Computed values

According to GGA-PBEsol, cubic FeTl$_{12}$ in Im-3, No. 204 has an electronic density of states near the Fermi level (within about 0.4 eV) of 0.661 states/eV per atom, a DOS spin polarization near E$_F$ of -32.36 % and a highest spin magnetic moment among all atomic sites of 2.887 μB. According to GGA-PBEsol, Mn3Sb in Cmcm (on the lattice of Mn3As) has a computed energy gap of 0.00 eV. At the MS-PBEl level, tetragonal Ti$_4$FeRh in P4/mmm, No. 123 shows a heat of formation of -0.45 eV/atom. At the GGA-PBEsol level, orthorhombic Pt$_2$GeSn in Amm2, No. 38 shows an electronic density of states near the Fermi level (within about 0.4 eV) of 0.415 states/eV per atom and an energy relative to the ordered Pmmn structure of 34.28 meV per atom. At the r2SCAN0 level, tetragonal Cd$_2$Mg$_3$Se$_5$ in I-4m2, No. 119 shows a computed lowest direct band-gap energy E$_{dir}$ of 3.438 eV. According to SevenNet-0 (machine-learned potential), orthorhombic La$_3$Pd$_4$Cd$_4$ in Immm, No. 71 (remark: without LO-TO splitting) has an ω$_{max}$(Γ) of 146 1/cm. According to HSE, cubic MgHfNi$_4$ in F-43m, No. 216 (remark: without LO-TO splitting) has an ω$_{max}$(Γ) of 360 1/cm. According to PBEsol+SOC, rhombohedral GdHfN$_2$ in R-3m, No. 166 has a net magnetic moment μ of 1.70 μB per atom. At the sX-LDA level, triclinic Mg$_2$Cd$_2$ZnS$_5$ in P1, No. 1 (ordering with P1 symmetry, 60% of pairs unlike) shows a computed energy gap of 2.65 eV. At the r²SCAN level, orthorhombic C$_2$Cl$_3$N in Cmc2$_1$, No. 36 (at a pressure of 3 GPa) shows a hole conductivity effective mass (directional harmonic mean) of 1.819 m₀. According to GGA-PBEsol, WPt2Co in Cmcm (on the lattice of WRh2Co) has a computed energy gap of 0.00 eV. According to GGA-PBEsol, Ca2Ni4AgBi3 in P-4m2 (on the lattice of Ca2Ni4AgSb3) has a computed energy gap of 0.00 eV. According to r2SCAN+D3(BJ), stibnite (antimony(III) sulfide) (uniaxial strain ε = +1.5% along [001]) has a m$_e$* of 0.43 m₀. According to HSE, cubic CoSn in Pm-3m, No. 221 (in the unit cell of CoAl) has an electronic density of states near the Fermi level (within about 0.2 eV) of 0.446 states/eV per atom, a stiffness matrix element C11 of 526.3 GPa, a stiffness matrix element C12 of 557.3 GPa and a stiffness matrix element C44 of 164.0 GPa. According to rVV10, HfSnSeTe3 in Pm has an electronic density of states near the Fermi level (within about 0.2 eV) of 0.380 states/eV per atom, a Voigt–Reuss–Hill shear modulus of 11.02 GPa, a polycrystalline Young's modulus (Hill) of 28.96 GPa and a Poisson's ratio from the Hill-averaged bulk and shear moduli of 0.314. According to r²SCAN, cubic La$_2$Zr$_2$O$_7$ (lanthanum zirconate) in Fd-3m, No. 227 has a heat of formation of -3.87 eV/atom. Measurements on it find a formation enthalpy of -4102 kJ/mol (powder, 298 K, high-temperature oxide melt drop solution calorimetry).